Computed values

According to LAK, NbV (Cmmm) (+2.4% biaxial strain in the (010) plane, other dimensions held) has a calculated band gap of 0.00 eV.
According to RPBE, NbTaRb2O6 (Fm-3m, No. 225) has a calculated band gap of 1.73 eV.
According to LAK, AlSc2InO6 (R3, No. 146) (+1.5% biaxial (0001) strain at constant perpendicular cell length) (remark: doubtful: it includes the strain energy of another functional's geometry) has an energy relative to the unstrained cell of -19.26 meV/atom.
At the r2SCAN level, Mo3Sb7 (Im-3m, No. 229) (+1% uniaxial strain parallel to [111]) shows a volume of 22.4 Å³/atom.
According to GW (G₀W₀@PBE), Zn3MgO4 (Pmm2, No. 25) has a calculated band gap of 2.29 eV. Measurements on Zn3MgO4 (alloy, P63mc) find a band gap of 3.83 eV (film, optical absorption).
According to PBE+D3(BJ), VSSe (P3m1) has a density of 5.160 g/cm³, a mean distance to the nearest neighbour of 2.395 Å, a lattice constant a of 3.225 Å, a lattice constant c of 17.36 Å and a mean distance from the V site to its 6 nearest neighbours of 2.403 Å.
According to r2SCAN, a 2D sheet of TaAsCl (remark: doubtful) has a work function of 5.31 eV.
At the PBEsol level, Pb2O3 (Cmcm) shows a hole mass (harmonic mean over directions) of 1.250 m_e.
According to SevenNet-0+D3(BJ) (machine-learned potential), TiZrS4 (P-3m1, No. 164) ((0001) in-plane biaxial strain of +3%) has a volume of 20.7 Å³/atom.
At the HSE06@PBE level, SnCdGe2O7 (C2, No. 5) (-2.4% biaxial (001) strain at constant perpendicular cell length) shows a calculated band gap of 3.91 eV.
According to revPBE, CTi2O6 (C2, No. 5) has a calculated smallest direct gap of 3.096 eV.
According to GFN1-xTB (tight binding), PbSi2N4 (I-42d) has a volume of 12.5 Å³/atom.